Simulation summary

Calculations on tetragonal KCoF3 (P4/mmm, No. 123) (uniaxially strained by -2% along [100]) with PBEsol yield a volume per atom of 13 Å^3/atom. In experiments on unstrained KCoF3 (Pm-3m), the volume is 13.49 Å³/atom (diffraction). Calculations on Pd4GeSi3 (Pm) with LDA yield a volume per atom of 15 Å^3/atom. With revPBE, we obtain for 4H-SiC (ε_biax = +4.5% in the (0001) plane) a volume per atom of 12 Å^3/atom. In experiments on unstrained SiC (R3m), the volume is 10.33 Å³/atom (diffraction). With PBEsol, we obtain for MgZn3S4 (Pm-3m) (at 7.5 GPa) a volume per atom of 15 Å^3/atom. Calculations on NbMoGa10 (R-3) with PBEsol yield a volume per atom of 16 Å^3/atom. With SevenNet-l3i5+D3(BJ) (machine-learned potential), we obtain for tetragonal MgTaNbO6 (P-42_1m, No. 113) a volume per atom of 12 Å^3/atom. With RPBE, we obtain for monoclinic ordered Hf0.5Zr0.5O2 (P2_1/c, No. 14) a volume per atom of 13 Å^3/atom. With PBEsol, we obtain for geikielite (MgTiO3) (at 2.5 GPa) a volume per atom of 10 Å^3/atom. Experimentally, MgTiO3 (R-3) at ambient pressure has a volume of 10.26 Å³/atom (diffraction). Calculations on tetragonal Mo3P (I-42m, No. 121) (ε_biax = -2.4% in the (001) plane) with PBEsol yield a volume per atom of 14 Å^3/atom. As measured, unstrained Mo3P (I-42m) has a volume of 14.46 Å³/atom (173 K, diffraction). Calculations on tetragonal TaSi5Ge6 (P-4m2, No. 115) (at 4 GPa) with vdW-DF yield a volume per atom of 23 Å^3/atom. With PET-MAD-S 1.6 (machine-learned potential), we obtain for tetragonal HfNbC2 (P4/mmm, No. 123) (ε_biax = -0.8% in the (100) plane) a volume per atom of 12 Å^3/atom. With GFN1-xTB (tight binding), we obtain for tetragonal ordered Ge0.5Si2.5N4 (I-4, No. 82) (ε_biax = +1.5% in the (100) plane) a volume per atom of 11 Å^3/atom. With optB86b-vdW, we obtain for Li2MgZrO4 (I-4m2) (+0.8% uniaxial strain along [001]) a volume per atom of 10 Å^3/atom. Calculations on tetragonal CuMnSb (I-4m2, No. 119) (uniaxially strained by +1% along [110]) with PBE yield a volume per atom of 19 Å^3/atom. Calculations on beta′-AgZn (ε_biax = -2.25% in the (001) plane) with PBEsol yield a volume per atom of 15 Å^3/atom. When unstrained AgZn (Pm-3m) is measured, the volume is 15.72 Å³/atom (diffraction). Calculations on Ti12Cd2TlSn (P-6m2) with PBEsol yield a volume per atom of 17 Å^3/atom.